Simulation summary

At the PBE level, Mn₂AlB₂ MAB phase (Cmmm) (spins alternating (100) planes) shows an electronic density of states near the Fermi level (within about 0.4 eV) of 0.615 states/eV per atom, a maximum spin magnetic moment on a single atom of 0.000 μB and an energy relative to the FM-initialized state of 6.72 meV per Mn atom. Experiment gives Mn2AlB2 (Cmmm) an ordered moment of 0.71 μB (for Mn, 1.6 K, neutron powder diffraction). At the LDA level, CrMoN₂ (P3m1) (-2% uniaxial strain along [1-100]) shows an electronic density of states near the Fermi level (within about 0.4 eV) of 0.543 states/eV per atom. At the PBE level, TaWMo₂Si₈ (Cmm2) (at 3 GPa) shows an electronic density of states near the Fermi level (within about 0.4 eV) of 0.236 states/eV per atom. According to PBE, E-phase TiNiSi (+2% biaxial strain in the (001) plane) has an electronic density of states near the Fermi level (within about 0.4 eV) of 0.604 states/eV per atom, a ΔE vs. the undeformed cell of 9.622 meV/atom and an avg. in-plane stress (+ = tension) of 5.877 GPa. According to rev-vdW-DF2, NbW₂MoS₅Te₃ (Pm) (-3% biaxial strain in the (001) plane, other dimensions held) has an electronic density of states near the Fermi level (within about 0.4 eV) of 0.359 states/eV per atom, a ΔE vs. the undeformed cell of 24.14 meV/atom and an avg. in-plane stress (+ = tension) of -6.625 GPa. According to r2SCAN, CuRh2O4 (Fd-3m) (remark: doubtful) has an electronic density of states near the Fermi level (within about 0.4 eV) of 0.596 states/eV per atom and a near-E_F spin polarization of -44.16 %. At the PBE level, Co₆GeSi₅ (Pmm2) (-1.5% uniaxial strain along [001]) shows an electronic density of states near the Fermi level (within about 0.4 eV) of 0.627 states/eV per atom, a near-E_F spin polarization of -7.43 % and a maximum spin magnetic moment on a single atom of 0.486 μB. At the MS2 level, MgCuO₂ (P4mm) (remark: doubtful) shows an electronic density of states near the Fermi level (within about 0.4 eV) of 0.204 states/eV per atom. At the r2SCAN level, Ta₂NbWSe₈ (P2/m) shows an electronic density of states near the Fermi level (within about 0.4 eV) of 0.595 states/eV per atom. According to AM05, TiNb₅W₂C₄ (Pm) (+1.6% uniaxial strain along [001], other dimensions held) has an electronic density of states near the Fermi level (within about 0.4 eV) of 0.434 states/eV per atom, a ΔE vs. the undeformed cell of 4.718 meV/atom and a uniaxial stress (tension positive) of 7.158 GPa. At the PBEsol level, Ti₂NbVSi₈ (C222) (+2.25% shear strain between [010] and [100]) shows an electronic density of states near the Fermi level (within about 0.4 eV) of 0.317 states/eV per atom, a ΔE vs. the undeformed cell of 2.046 meV/atom and a shearing stress of 2.120 GPa. At the RPBE level, ordered W₀.₅Mo₀.₅Te₂ (P2₁/m) (-1.2% uniaxial strain along [010]) shows an electronic density of states near the Fermi level (within about 0.4 eV) of 0.302 states/eV per atom. At the r2SCAN level, ZrTi₃Mo₄Si₈ (C2) shows an electronic density of states near the Fermi level (within about 0.4 eV) of 0.536 states/eV per atom. At the r2SCAN level, TaNbMo₂Al₁₂ (Pmmm) (-2.4% uniaxial strain along [100]) shows an electronic density of states near the Fermi level (within about 0.4 eV) of 0.321 states/eV per atom, a ΔE vs. the undeformed cell of 4.181 meV/atom and a uniaxial stress (tension positive) of -3.823 GPa. At the LAK level, MnPd (P4/mmm) (remark: doubtful: it relaxed to a cell whose proportions differ from the given one's by over 8%) shows an electronic density of states near the Fermi level (within about 0.4 eV) of 0.318 states/eV per atom and a maximum spin magnetic moment on a single atom of 4.233 μB. Experiment gives MnPd (CuAuI type, P4/mmm) an ordered moment of 4.4 μB (for Mn, 298 K, neutron diffraction). According to PBEsol, HfMn₆Sn₄Ge₂ (P6/mmm) has an electronic density of states near the Fermi level (within about 0.4 eV) of 0.556 states/eV per atom, a near-E_F spin polarization of -3.43 % and a maximum spin magnetic moment on a single atom of 2.181 μB. At the revPBE level, Ba₃Sr₃Mn₂N₆ (P6̄) (+4.5% biaxial strain in the (0001) plane) shows an electronic density of states near the Fermi level (within about 0.4 eV) of 0.427 states/eV per atom, a near-E_F spin polarization of 62.38 % and a maximum spin magnetic moment on a single atom of 1.193 μB. According to PBE, MoAl₂ (I4₁/amd) (at 2 GPa) (remark: doubtful: the average over energy may be far from the value at the Fermi level itself, and can even change the other way) has an electronic density of states near the Fermi level (within about 0.4 eV) of 0.775 states/eV per atom. According to r2SCAN+rVV10, InB₂N₃ (P6̄m2) (on the lattice of GaB2N3) has an electronic density of states near the Fermi level (within about 0.4 eV) of 0.306 states/eV per atom. According to PBE+D3(BJ), IrS2 (Pa-3) has an electronic density of states near the Fermi level (within about 0.4 eV) of 0.669 states/eV per atom, a Hill shear modulus of 95.32 GPa, a VRH Young's modulus of 243.1 GPa and a ΔE relative to Pnma of 71.70 meV/atom. At the PBE level, LaYN2 (P4/mmm) shows an electronic density of states near the Fermi level (within about 0.4 eV) of 0.112 states/eV per atom and an energy relative to the C2/m ordering of 35.99 meV/atom. According to r2SCAN, Au₂CuSn₃ (R3̄c) (remark: doubtful: the average over energy may be far from the value at the Fermi level itself, and can even change the other way) has an electronic density of states near the Fermi level (within about 0.4 eV) of 0.335 states/eV per atom. At the LAK level, RuIr₂NbO₈ (Cmm2) shows an electronic density of states near the Fermi level (within about 0.4 eV) of 0.282 states/eV per atom, a near-E_F spin polarization of 9.80 % and a maximum spin magnetic moment on a single atom of 1.100 μB. According to optB88-vdW, AgInI₄ (R3̄m) has an electronic density of states near the Fermi level (within about 0.4 eV) of 0.851 states/eV per atom.